HSE06 hybrid DFT run on NaCa4B3N6 (Im-3m) finished: computed energy band gap = 3.18 eV
HSE06 hybrid DFT run on SiTeS (P2_1/c) finished: computed energy band gap = 2.80 eV
HSE06 hybrid DFT run on Li2TiO3 (C2/m) finished: computed energy band gap = 4.72 eV
HSE06 hybrid DFT run on Na4ZnTeO6 (C2) finished: computed energy band gap = 4.05 eV
HSE06 hybrid DFT run on Mg2ZnTe2S (Cmc2_1) finished: computed energy band gap = 3.15 eV
vdW-DF3-opt2 run on ZrBi (Cmcm) finished: computed energy band gap = 0.00 eV
HSE06 hybrid DFT run on N-phase NaNbO3 finished: computed energy band gap = 4.30 eV; vs experiment: NaNbO3 (Pbcm): band gap 3.26 eV
DD-RSH-CAM run on BeCN2 (I-4m2) finished: computed energy band gap = 6.42 eV
r²SCAN+rVV10 run on ordered Mg0.5Hg0.5SiP2 (I-4) finished: computed energy band gap = 1.76 eV
DD-r²SCANH with spin-orbit coupling run on YScSe3 (Cmcm) finished: computed energy band gap = 0.97 eV
HSE06 hybrid DFT run on Ag2CrF8 (P-1) finished: computed energy band gap = 1.94 eV
HSE06 hybrid DFT run on Ca2GaPN4 (Pmn2_1) finished: computed energy band gap = 2.66 eV
r2SCAN meta-GGA run on Lu5Ni2Pb (I4/mcm) finished: computed energy band gap = 0.00 eV
r2SCAN meta-GGA run on Ba8Bi10O27 (R-3) finished: computed energy band gap = 0.00 eV
r²SCAN0 run on K2NiF4-type Ba2PbO4 finished: computed energy band gap = 3.61 eV; vs experiment: optical gap 1.45 eV (from a Tauc plot, at an unstated temperature, by diffuse reflectance, on a powder)
HSE06 hybrid DFT run on CdAlSbS (Pmn2_1) finished: computed energy band gap = 1.44 eV
HSE06 hybrid DFT run on melilite-type Na2ZnV2O7 finished: computed energy band gap = 5.06 eV
HSE06 hybrid DFT run on Sr2MgOsO6 (I4/m) finished: computed energy band gap = 0.84 eV
HSE06 hybrid DFT run on Cu3VSe2S2 (Cmm2) finished: computed energy band gap = 1.79 eV
HSE06 hybrid DFT run on SrZrTeO6 (P312) finished: computed energy band gap = 4.54 eV
HSE06 hybrid DFT run on In5As3Se3 (Cm) finished: computed energy band gap = 0.99 eV
HSE06 hybrid DFT run on BeTe (Fm-3m) finished: computed energy band gap = 0.00 eV; vs experiment: BeTe (F-43m): band gap 2.8 eV (indirect)
HSE06 hybrid DFT run on YRuO3 (Pnma) finished: computed energy band gap = 1.77 eV; vs experiment: band gap 0.07 eV (temperature dependence of resistivity)
G0W0 with spin-orbit coupling run on BiMg2InN4 (Pmn2_1) finished: computed energy band gap = 1.44 eV